| formula | space group | case | method | remark | result | observed |
|---|---|---|---|---|---|---|
| Au2Ge2TiY | No. 156 | - | DFT (PBEsol) | doubtful | spin polarisation near the Fermi level 28.41 % | - |
| In2AlNP2 | I-4m2 | - | DFT (r2SCAN) | without LO-TO splitting | highest phonon wavenumber at q = 0 (without LO–TO splitting) 480 cm-1 | - |
| MgCdSnS3 | P3m1 | -0.5% biaxial strain in the (11-20) plane | DFT (r2SCAN) | - | wavenumber of the lowest-lying optical phonon at the Brillouin zone centre (negative if imaginary) 56.01 cm-1 | - |
| CdHg2Te4Zn | No. 8 | - | MACE-MPA-0 (machine-learned potential) | - | compression modulus 36 GPa | - |
| calcite CCaO3 | - | - | DFT (PBEsol) | without LO-TO splitting | highest phonon wavenumber at q = 0 (without LO–TO splitting) 1432 cm-1 | CCaO3 (calcite, R-3c): highest zone-centre phonon = 1440 cm⁻¹ (powder, film, micro-Raman) |
| GeNaSb | No. 186 | +1% (0001) biaxial strain | DFT (r2SCAN) | - | strain energy Es 1.407 meV per atom; average in-plane stress (tensile positive) 0.799 GPa | - |
| Cd2Se4TeZn3 | No. 160 | - | SevenNet-0 (machine-learned potential) | - | compression modulus 48 GPa | - |
| BaF6Mo | No. 148 | - | DFT (r2SCAN) | doubtful: the run may have ended in a false, metastable or unconverged electronic or spin state | formation enthalpy -3.3 eV per atom | - |
| FHg | No. 139 | at a pressure of 8 GPa | HSE06+D3 | - | volume per atom 16 Å³/atom | FHg (I4/mmm) at ambient pressure: volume = 18.25 Å³/atom (diffraction) |
| CrFeTa2 | No. 225 | +2% (001) biaxial strain | DFT (PBEsol) | - | D(E) averaged from about 0.2 eV below to about 0.2 eV above EF 0.532 states/eV per atom; average Fermi velocity 2.809 10⁵ m/s; strain energy Es 17.96 meV per atom; average in-plane stress (tensile positive) 9.911 GPa | - |
| Ge2Pt4Zn | No. 123 | - | DFT (PBEsol) | - | wavenumber of the lowest-lying optical phonon at the Brillouin zone centre (negative if imaginary) 34.18 cm-1 | - |
| Al4As5Sc | No. 82 | - | GFN1-xTB (tight binding) | - | wavenumber of the lowest-lying optical phonon at the Brillouin zone centre (negative if imaginary) 39.23 cm-1 | - |
| Cd2Hg2MgS6Zn | No. 8 | -2% (001) biaxial strain | DFT (PBEsol) | - | volume per atom 23 Å³/atom | - |
| Cd3Hg2Se5 | No. 119 | - | Stillinger-Weber (force field) | - | volume per atom 28 Å³/atom | - |
| FeMn3 | No. 221 | - | PET-OMAD-S (machine-learned potential) | - | modulus of rigidity (Hill average) 124.2 GPa; polycrystalline Young's modulus (Hill) 324.6 GPa; elastic tensor component C11 372.1 GPa; elastic tensor component C12 233.4 GPa; elastic tensor component C44 183.5 GPa; Voigt-Reuss-Hill Poisson ratio ν_VRH 0.306 | - |
| BaLa2Se3 | No. 164 | shear strain of +1.2% between the [11-20] and [0001] directions | DFT (PBEsol) | - | D(E) averaged from about 0.2 eV below to about 0.2 eV above EF 0.466 states/eV per atom; strain energy Es 0.671 meV per atom; shear stress τ 0.614 GPa | - |
| Ga3B2As5 | Imm2 | - | hybrid DFT (HSE06) | - | calculated minimum direct band gap 1.403 eV | - |
| N2PRb | No. 140 | - | PET-OMat-S+D3(BJ) (machine-learned potential) | - | modulus of rigidity (Hill average) 9.43 GPa; polycrystalline Young's modulus (Hill) 24.30 GPa; elastic tensor component C11 48.20 GPa; elastic tensor component C12 10.41 GPa; elastic tensor component C13 12.01 GPa; elastic tensor component C33 20.49 GPa | - |
| Ga2S2Se2Sr | No. 66 | - | rev-vdW-DF2 | doubtful: it includes the strain energy of another functional's geometry | formation enthalpy -1.1 eV per atom | - |
| anatase (O2Ti) | - | shear strain of +3% between the [100] and [001] directions | DFT (PBEsol) | - | calculated minimum direct band gap 2.446 eV | unstrained O2Ti (anatase, I41/amd): smallest direct gap = 3.5 eV |
| As2Cu2GeSiZr2 | No. 115 | - | DFT-LDA | doubtful: it includes the strain energy of another functional's geometry | formation enthalpy -0.7 eV per atom | - |
| YNbO4 | P2/c | - | PET-OMAD-S (machine-learned potential) | without LO-TO splitting | highest phonon wavenumber at q = 0 (without LO–TO splitting) 783 cm-1 | YNbO4 (M fergusonite (monoclinic), C2/c): highest zone-centre phonon = 815 cm⁻¹ (powder, Raman-active modes only, Raman spectroscopy) |
| AlPSeZn | No. 160 | +1.6% (0001) biaxial strain | DFT (PBEsol) | - | volume per atom 22 Å³/atom | - |
| rock salt PbTe | - | - | hybrid DFT (HSE06) | without LO-TO splitting | highest phonon wavenumber at q = 0 (without LO–TO splitting) 21 cm-1 | highest zone-centre phonon = 18 cm⁻¹ (rock salt, 5 K, optical spectroscopy) |